{"compound": "tetragonal Mn₂NbSb", "space_group": "I4/mmm, no. 139", "method": "r2SCAN meta-GGA", "formation energy per atom [eV/atom]": -0.05}
{"compound": "(101̄5)-oriented hexagonal WMoRe₄C₄ surface", "space_group": "P6̄m2, no. 187", "method": "r2SCAN meta-GGA", "surface energy σ [J/m²]": 3.89}
{"compound": "Ni3Fe2GeO8", "space_group": "R-3m", "system": "start: HSE06", "method": "DFT (HSE06)", "HSE06 band gap before the G0W0 quasiparticle correction [eV]": 3.07}
{"compound": "monoclinic NiFeVO₅", "space_group": "C2/c, no. 15", "method": "HSE06 hybrid DFT", "HSE06 mean altermagnetic band splitting [eV]": 0.076}
{"compound": "orthorhombic Ti₂RhCu₂Ge₂Si₂", "space_group": "Cmce, no. 64", "method": "r2SCAN meta-GGA", "V/N [Å3/atom]": 14.2}
{"compound": "monoclinic MnFeO₃", "space_group": "Cc, no. 9", "method": "r²SCAN+U", "bulk modulus B_0 [GPa]": 189}
{"compound": "monoclinic AgMnSbO₄F₂", "space_group": "P2₁/c, no. 14", "method": "r²SCAN+U+rVV10", "volumetric mass density [g/cm3]": 5.91, "decomposition energy (negative if stable) [meV/atom]": 30}
{"compound": "Ti6Cr6SnGe5", "space_group": "P-6", "method": "r2SCAN meta-GGA", "modulus of elasticity in shear [GPa]": 79, "Young's modulus of elasticity [GPa]": 193}
{"compound": "hexagonal MgF₂ (magnesium fluoride)", "space_group": "P6̄m2, no. 187", "method": "r2SCAN meta-GGA", "formation energy per atom [eV/atom]": -3.61, "measured": "MgF2 (P42/mnm): formation enthalpy = -1124 kJ/mol (298 K, experimental value from the JANAF tables)"}
{"compound": "monoclinic Lu₂RuO₆", "space_group": "Pc, no. 7", "method": "r2SCAN meta-GGA", "volumetric mass density [g/cm3]": 8.25, "decomposition energy (negative if stable) [meV/atom]": 43, "crystal binding energy relative to isolated atoms [eV/atom]": 6.10}
{"compound": "ZrNbGe", "space_group": "I4/mmm", "method": "the RPA on formation and cohesion (on r²SCAN's orbitals)", "RPA cohesive energy [eV/atom]": 6.36}
{"compound": "(211)-oriented cubic Ta₂₄Os₅Au₃ surface", "space_group": "Im3̄, no. 204", "method": "r2SCAN meta-GGA", "surface energy σ [J/m²]": 3.03}
{"compound": "tetragonal Sr₂N₂S", "space_group": "P4₂/mmc, no. 131", "method": "a test of r²SCAN's magnetic order (no splitting calculated)", "remark": "not an altermagnet", "HSE06 mean altermagnetic band splitting [eV]": 0.000}
{"compound": "trigonal AlTiNS₂", "space_group": "P3̄m1, no. 164", "method": "r²SCAN+rVV10", "V/N [Å3/atom]": 15.3}
{"compound": "(010)-oriented orthorhombic CsAgBr₂ surface", "space_group": "Cmcm, no. 63", "method": "r2SCAN meta-GGA", "surface energy σ [J/m²]": 0.11}
{"compound": "Y4Sc5Zr2Rh9B16", "space_group": "P6/mmm", "method": "r2SCAN meta-GGA", "V/N [Å3/atom]": 12.7}
{"compound": "tetragonal Ti₄CrAl₃", "space_group": "P4/mmm, no. 123", "system": "double counting: fixed, bands: pbesol, kelvin: 600", "method": "PBEsol+DMFT at 600 K with a fixed double counting, paramagnetic", "DMFT gap in the paramagnetic phase [eV]": 0.0, "m*/m_band (DMFT)": 2.01, "γ per formula unit (DMFT) [mJ/(mol K²)]": 68.6, "long-lived local magnetic moment (DMFT) [μB]": 2.07, "instantaneous local moment from dynamical mean-field theory [μB]": 2.83}
{"compound": "orthorhombic HfSnF₈", "space_group": "Cmmm, no. 65", "method": "r2SCAN meta-GGA", "total magnetic moment per atom [μB per atom]": 0.00}
{"compound": "orthorhombic HoCr₂O₅", "space_group": "Cmcm, no. 63", "method": "r²SCAN+U", "volumetric mass density [g/cm3]": 5.91, "decomposition energy (negative if stable) [meV/atom]": 142, "total density of states (TDOS) at E_F [per eV per atom]": 0.35}
{"compound": "orthorhombic CuGaCrO₄", "space_group": "Imma, no. 74", "method": "r²SCAN+U", "calculated minimum vertical gap between the valence and conduction bands [eV]": 1.97}
{"compound": "tetragonal Sc₂Ir₂B", "space_group": "I4/mmm, no. 139", "method": "r2SCAN meta-GGA", "total magnetic moment per atom [μB per atom]": 0.00}
{"compound": "(101)-oriented orthorhombic BiPaCl₈ surface", "space_group": "Pnma, no. 62", "method": "r²SCAN+rVV10", "VBM depth below vacuum [eV]": 8.22}
{"compound": "layered perovskite Sr₂VO₄", "method": "r²SCAN+U", "bulk modulus B_0 [GPa]": 131, "measured": "bulk modulus = 135 GPa (powder, Vinet fit)"}
{"compound": "monoclinic PmS₂", "space_group": "P2₁/c, no. 14", "method": "r2SCAN meta-GGA", "volumetric mass density [g/cm3]": 5.34, "decomposition energy (negative if stable) [meV/atom]": -31}
{"compound": "La3Si3Sb", "space_group": "P2/m", "method": "r2SCAN meta-GGA", "V/N [Å3/atom]": 28.1}
{"compound": "FeCo2Pd", "space_group": "P4/mmm", "method": "r2SCAN meta-GGA", "calculated energy gap [eV]": 0.00}
{"compound": "triclinic SnMo₂Se₅", "space_group": "P1̄, no. 2", "method": "r²SCAN+rVV10", "total magnetic moment per atom [μB per atom]": 0.00}
{"compound": "tetragonal ZrMn₂FeIr₄Ga₂", "space_group": "P4/mmm, no. 123", "method": "r2SCAN meta-GGA", "formation energy per atom [eV/atom]": -0.45}
{"compound": "cubic BaNi₂Cl₆", "space_group": "Fd3̄m, no. 227", "method": "r²SCAN+U", "volumetric mass density [g/cm3]": 3.40, "decomposition energy (negative if stable) [meV/atom]": 253}
{"compound": "triclinic Ba₃Sb₂P₄", "space_group": "P1̄, no. 2", "method": "r2SCAN meta-GGA", "total magnetic moment per atom [μB per atom]": 0.00}
{"compound": "cubic VPd₆Ag", "space_group": "Fm3̄m, no. 225", "method": "r2SCAN meta-GGA", "formation energy per atom [eV/atom]": -0.12}
{"compound": "hexagonal FeF₃ (iron trifluoride)", "space_group": "P6₃22, no. 182", "method": "HSE06 hybrid DFT", "HSE06 mean altermagnetic band splitting [eV]": 0.057}